Within DFT (PBE), Sr2FeVO6 (space group P4/mmm) is found to have a net magnetic moment μ of 0.33 μB/atom.

Within DFT-LDA, MnCoB₂ (space group Pmn2₁) (uniaxial strain ∥ [100]: -0.5%) is found to have a net magnetic moment μ of 0.49 μB/atom. In experiments on unstrained Co0.5Mn0.5B (alloy, Pnma), the saturation moment per atom is 0.4245 μB (VSM).

Within rVV10, MnGe₃S₂Se₂ (space group Imm2) is found to have a net magnetic moment μ of 0.62 μB/atom.

MnFeCo2 (space group P4mm) (+0.5% uniaxial strain along [100]) was studied in r2SCAN meta-GGA, where its net magnetic moment μ equals 2.28 μB/atom.

Within DFT (PBE), Mn₃FeSi₄ (space group R3) (uniaxial strain ∥ [0001]: +1%) is found to have a net magnetic moment μ of 0.37 μB/atom.

Li₂VSe₂ (space group P4̄m2) was studied in HSE06 hybrid DFT, where its net magnetic moment μ equals 0.60 μB/atom.

HfVO4 (space group Pmc21) (+1% uniaxial strain along [001], other dimensions held) was studied in DFT (PBE), where its net magnetic moment μ equals 0.17 μB/atom.

Within DFT (PBE), CoRh (space group P2₁/m) (with the lattice vectors of CoFe) is found to have a net magnetic moment μ of 0.83 μB/atom.

Co2GaSn (space group P4/mmm) was studied in DFT (PBEsol), where its net magnetic moment μ equals 0.34 μB/atom.

Within AM05, CaCu5-type YCo₅ is found to have a net magnetic moment μ of 1.14 μB/atom. In the lab, YCo5 (P6/mmm) shows a saturation moment per atom of 1.333 μB (4 K, saturation magnetisation).

MoAsF (space group P6̄m2) was studied in DFT-LDA, where its net magnetic moment μ equals 0.11 μB/atom.

Within DFT (PBE), Sr₃CdFe₂O₆ (space group C2/m) (-1.6% (100) biaxial strain) is found to have a net magnetic moment μ of 0.51 μB/atom.

MnFe2Ni9 (space group P-3m1) (-1.5% biaxial strain in the (0001) plane) was studied in DFT (PBE), where its net magnetic moment μ equals 1.18 μB/atom.

KFeRuF₆ (space group Imma) was studied in r2SCAN meta-GGA, where its net magnetic moment μ equals 0.56 μB/atom.

Within DFT-LDA, ordered VSe₁.₅Te₀.₅ (space group P3m1) is found to have a net magnetic moment μ of 0.08 μB/atom.

Within DFT (PBEsol), FeCl2 (space group C2/m) (+3% biaxial strain in the (001) plane) (remark: not the ground state) is found to have a net magnetic moment μ of 0.00 μB/atom. When unstrained FeCl2 (R-3m) is measured, the saturation moment per atom is 1.467 μB (single crystal, in a saturating field, 4.2 K, saturation magnetisation above the metamagnetic transition).

Within rVV10, FePtNi₆ (space group Cmcm) is found to have a net magnetic moment μ of 0.84 μB/atom.

FeCoGa₂ (space group P4/mmm) (uniaxial strain ∥ [110]: -3.6%) was studied in DFT (PBEsol), where its net magnetic moment μ equals 0.10 μB/atom.

Within DFT (PBE), Mn₂PBr (space group R3̄m) is found to have a net magnetic moment μ of 0.00 μB/atom.

Mn2AlB2 MAB phase (space group Cmmm) was studied in DFT (PBE), where its net magnetic moment μ equals 0.16 μB/atom.

rutile-type nickelous fluoride (+1.6% (001) biaxial strain) was studied in DFT (PBEsol), where its net magnetic moment μ equals 0.00 μB/atom.

Within AM05, LiScFe₂O₄ (space group P4/mmm) is found to have a net magnetic moment μ of 0.71 μB/atom.

GdFeNi3B (space group P6/mmm) was studied in PBE+U, where its net magnetic moment μ equals 0.77 μB/atom.

Within PBEsol+U, CdMnO3 (space group I4/mcm) is found to have a net magnetic moment μ of 0.00 μB/atom.